DFT-r2SCAN run on barium tetrahydroaluminate (space group R-3m) finished: K0 = 21 GPa
DFT-r2SCAN run on SiO2 (space group C2/m), (110) surface finished: specific surface energy = 1.13 J/m^2; vs experimental value: SiO2 (amorphous): mean surface energy = 0.27 J/m² (surface enthalpy)
r2SCAN+U+rVV10 run on chromium pentafluoride (space group Pbcm) finished: theoretical density = 3.16 g/cm^3, ΔE vs. competing phases = -29 meV per atom
DFT-HSE06 run on strontium metavanadate (space group Pbcn) finished: formation energy from the elements = -2.63 eV per atom
the RPA on formation and cohesion (on r2SCAN's orbitals) run on Fe9Co7 (space group Pm-3m) finished: RPA atomization energy per atom = 4.33 eV per atom
DFT-r2SCAN run on Mn7GeN2 (space group P4/mmm) finished: average volume per atom = 12.7 Å^3/atom
DFT-r2SCAN run on La8Ge5Te (001) (space group I-4) finished: specific surface energy = 0.89 J/m^2
DFT-r2SCAN run on Gd2AgTl (space group Fm-3m) finished: theoretical density = 9.92 g/cm^3, ΔE vs. competing phases = -4 meV per atom, cohesive energy Ec = 3.62 eV per atom, electronic DOS g(EF) = 0.36 per eV per atom
r2SCAN+rVV10 run on Ga2AlPSe3 (space group Cm) finished: theoretical density = 4.44 g/cm^3, ΔE vs. competing phases = 26 meV per atom, cohesive energy Ec = 3.79 eV per atom
linear response in PBEsol run on ZrIrSi (space group Pnma) finished: EPC constant λ = 0.57
DFT-r2SCAN run on Rb3AuPb4 (space group Pmmn) finished: formation energy from the elements = -0.37 eV per atom
DFT-r2SCAN run on V3SiN (space group Cmcm) finished: modulus of rigidity (G) = 120 GPa, Young modulus = 308 GPa
DFT-HSE06 run on ScAs3Te6 (space group P2_1/m) finished: theoretical band gap Eg = 0.35 eV
r2SCAN+DMFT at 600 K run on Ca2VO3 (space group P-3m1), double counting: following, kelvin: 600 finished: share of the density of states projected onto magnetic ions at the poorer gap edge in dynamical mean-field theory (0 if there is no gap or a wide band sets it) = 76 %
DFT-r2SCAN run on ScCo2Sn (space group Fm-3m) finished: net magnetization = 0.00 μB per atom; vs experimental value: saturation moment per atom = 0.255 μB (at 4.2 or 5 K)
the RPA on formation and cohesion (on r2SCAN's orbitals) run on hafnium orthosilicate (space group I4_1/amd) finished: RPA atomization energy per atom = 6.89 eV per atom, RPA formation energy = -3.45 eV per atom; vs experimental value: formation enthalpy = -2050 kJ/mol, or -3.542 eV/atom (powder, 298 K, drop solution calorimetry)